Calculated properties

| Crystal | Symmetry | Theory | V/N [Å³ per atom] | lab value |
|---|---|---|---|---|
| rock-salt NbC | Fm-3m | r²SCAN+rVV10 | 11.4 | volume = 11.16 Å³/atom (diffraction) |